Calculated properties

- monoclinic Ga6Sr5O14 (space group No. 14): an estimate of Ce³⁺'s light (PBEsol ΔSCF and a learned potential's force constants, scaled to measurement) estimated energy of Ce³⁺'s 5d-4f emission 2.63 eV
- Hf3In5 (space group Cmmm): a learned potential, on slabs that it relaxed and DFT didn't mean surface energy of the equilibrium shape, from slabs that a learned potential relaxed and DFT didn't 1.27 J/m², share of the equilibrium shape on its main form of face, from slabs that a learned potential relaxed and DFT didn't 71.9 %, flatness of the equilibrium shape, from slabs that a learned potential relaxed and DFT didn't 1.02, elongation of the equilibrium shape, from slabs that a learned potential relaxed and DFT didn't 1.05, sphericity of the equilibrium shape, from slabs that a learned potential relaxed and DFT didn't 0.92
- GaTaO4 (space group Pnc2): r²SCAN electronic permittivity 4.72, lowest optical vibration at Γ 115 cm⁻¹, highest vibration at Γ, with the longitudinal shift 866 cm⁻¹
- CaPd2P2 (space group I4/mmm): r2SCAN+rVV10 net moment 0.00 μB/atom
- (0001) hexagonal TaInSe2 surface (space group No. 187): r²SCAN adsorption energy of whole H2O in r2SCAN -0.13 eV
- tetragonal Bi2CdHf2 (space group No. 139): r²SCAN volume 26.1 Å³/atom
- monoclinic Cu2GeS3 (space group No. 9): r2SCAN+rVV10 bulk modulus 86 GPa
- triclinic IrIn8Bi8Sr7Ba8O48 (space group No. 1): GGA-PBEsol (remark: the magnetic order is undecided) net moment 0.03 μB/atom
- monoclinic Cd2Ge2AsP3 (space group No. 5): r²SCAN net moment 0.00 μB/atom
- orthorhombic InZn2PN4 (space group No. 31): r2SCAN+rVV10 density 6.05 g/cm³, energy above competing phases -25 meV/atom, cohesive energy 4.11 eV/atom
- Sr5Ge2Bi (space group I4/mcm): r2SCAN+rVV10 energy of formation -0.85 eV/atom
- (221) cubic AuNb6Ta surface (space group No. 200): r²SCAN work function 3.75 eV
- rhombohedral Ac2PbI2 (space group No. 166): r2SCAN+rVV10 density 6.86 g/cm³, energy above competing phases -15 meV/atom, cohesive energy 4.10 eV/atom
- Hf4SiC2 (space group Cmcm): r2SCAN+rVV10 energy of formation -0.92 eV/atom
- tetragonal Co4Fe3 (space group No. 139): r²SCAN bulk modulus 203 GPa
- trigonal Hg7Ca2 (space group No. 164): r²SCAN energy of formation -0.36 eV/atom
- InB3O6 (space group R3): r²SCAN electronic permittivity by r2SCAN 3.85
- (001) tetragonal TiZr3O8 surface (space group No. 121): r²SCAN surface energy 1.29 J/m2
- trigonal Hf2YN3 (space group No. 164), isolated W impurity: r²SCAN heat of solution of W 2.25 eV, heat of solution of W at saturation 2.25 eV, change of volume by one atom of W -3.2 Å³
- orthorhombic ZnGeN2: r2SCANh volume 11.3 Å³/atom; vs expt.: volume 11.40 Å³/atom (diffraction)
- monoclinic YScO4 (space group No. 8): r²SCAN (remark: without LO-TO splitting) top optical phonon 905 cm-1
- Mg3TeSe2 (space group Cc): the study of doping limits (r2SCAN, against HSE06's band edges) n-type doping limit below the conduction-band bottom -0.54 eV, p-type doping limit above the valence-band top 0.39 eV, higher doping limit 0.39 eV
- (101) tetragonal Pt4Ni surface (space group No. 87): r²SCAN surface energy 1.95 J/m2
- tetragonal GaZn2CuTe4 (space group No. 121): the study of doping limits (r2SCAN, against HSE06's band edges) n-type doping limit below the conduction-band bottom 0.825 eV, p-type doping limit above the valence-band top 0.07 eV